Computed values

Compound & Symmetry & Functional & Formation energy [eV per atom] & experiment \\
\hline
Hg$_{2}$Ni$_{3}$S$_{2}$ & No. 166 & r²SCAN & -0.29 & - \\
BaCo$_{2}$Ge$_{2}$ & No. 139 & r²SCAN & -0.33 & - \\
HfSSe$_{2}$Sn & No. 31 & HSE06+D3 & -1.18 & - \\
Cl$_{6}$Cs$_{2}$Sb & No. 141 & HSEsol & -1.50 & - \\
CsPbCl$_{3}$ (cesium lead chloride) & No. 2 & r²SCAN+rVV10 & -1.80 & - \\
Ag2SO4 & Fddd & r²SCAN+rVV10 & -1.01 & formation enthalpy -715 kJ/mol (orthorhombic, 298 K) \\
LaRh$_{4}$Sn$_{12}$ & No. 204 & LDA & -0.36 & - \\
NpTe2 & Immm & r²SCAN & -1.18 & - \\
NiMn$_{2}$O$_{4}$ (nickel manganite) & No. 43 & r²SCAN+U+rVV10 & -1.73 & - \\
B$_{4}$InTi$_{3}$ & No. 187 & GGA-PBE & -0.85 & - \\
cubic Laves phase Ir$_{2}$Sc & - & r²SCAN & -0.81 & formation enthalpy -199 kJ/mol (by direct synthesis calorimetry) \\
BiIO$_{2}$Zn & No. 99 & r²SCAN+rVV10 & -1.25 & - \\
CoRb$_{4}$S$_{4}$ & No. 114 & r²SCAN & -0.95 & - \\
AsFFeLiO$_{4}$ & No. 2 & r²SCAN+U & -1.97 & - \\
Be$_{3}$CuFe$_{2}$ & No. 194 & GGA-PBE & -0.13 & - \\
EuF$_{3}$Li & No. 167 & r²SCAN & -3.69 & - \\
α-sodium metavanadate & No. 15 & r²SCAN+U & -2.39 & formation enthalpy -274.04 kcal/mol (298 K) \\
FeLa$_{2}$O$_{5}$ & No. 36 & r²SCAN+U & -2.91 & - \\
AsFe$_{2}$V & No. 139 & GGA-PBE & -0.11 & - \\
CsFe2F6 & Fd-3m & r²SCAN & -2.73 & - \\
FrLiS & P213 & r²SCAN & -1.29 & - \\
BaCaH$_{5}$Ir & No. 129 & r²SCAN & -0.68 & - \\
SrCaMnAlO5 & Cm & r²SCAN+U+rVV10 & -2.99 & - \\
Gd6AlSb2 & P-62m & GGA-PBE & -0.70 & - \\
As$_{2}$HgO$_{6}$ & No. 162 & r²SCAN+rVV10 & -1.21 & - \\
AgF$_{8}$Mo & No. 119 & HSE & -2.04 & - \\
Na$_{2}$PdS$_{2}$ & No. 36 & HSEsol & -0.99 & - \\
GdMg$_{2}$ & No. 227 & r²SCAN & -0.11 & - \\
B$_{5}$CNa & No. 99 & GGA-PBE & -0.14 & - \\
Na3AuSe2 & R-3c & r²SCAN & -1.03 & - \\
RbPbCl3 & P4/mbm & r²SCAN+rVV10 & -1.74 & - \\
Li3ScBr4Cl2 & C2 & r²SCAN & -1.96 & - \\